According to r²SCAN+D4, tetragonal Ga4P3Bi (I-42m) has a calculated lowest direct bandgap of 0.873 eV. According to HSE06+D3, Ga4Al4Se7S (P3m1) (at 1.5 GPa) has a calculated lowest direct bandgap of 2.060 eV. According to sX-LDA, monoclinic BaSrLaTaO6 (Cm) (uniaxial strain ε = -3% along [001]) has a calculated lowest direct bandgap of 5.041 eV. At the r2SCAN meta-GGA level, tetragonal NaLiWO4 (I-4) shows a calculated lowest direct bandgap of 5.755 eV. At the HSEsol level, C3H12GaN (R3m) (at 6 GPa) shows a calculated lowest direct bandgap of 6.698 eV. According to HSE06 hybrid DFT, orthorhombic Sr2CaBi2 (Cmc21) ((001) biaxial strain, ε = +2%) has a calculated lowest direct bandgap of 0.432 eV. According to r²SCANh, tetragonal Cu3VO4 (I-42m) has a calculated lowest direct bandgap of 1.482 eV. Measurements on it find an optical gap of 1.17 eV (roughly, at an unstated temperature, by diffuse reflectance, on a powder). According to DFT-LDA, ferroelectric orthorhombic ZrO2 has a calculated lowest direct bandgap of 3.884 eV. When ZrO2 (monoclinic, P21/c) is measured, the smallest direct gap is 5.3 eV (electron energy loss spectroscopy). According to r2SCAN meta-GGA, monoclinic PbMgSSe (Cm) has a calculated lowest direct bandgap of 1.954 eV. At the rev-vdW-DF2 level, trigonal ordered Ga0.875Al0.125Te0.25Se0.75 (P3m1) (uniaxial strain ε = -2% along [1-100]) shows a calculated lowest direct bandgap of 0.606 eV. According to PBEsol+D3(BJ), Cu3PSSe3 (Cm) (remark: doubtful: the gap is so narrow that the bands may be crossed or inverted) has a calculated lowest direct bandgap of 0.134 eV. According to HSE06 hybrid DFT, In3Al5PAs7 (R3m) has a calculated lowest direct bandgap of 1.407 eV.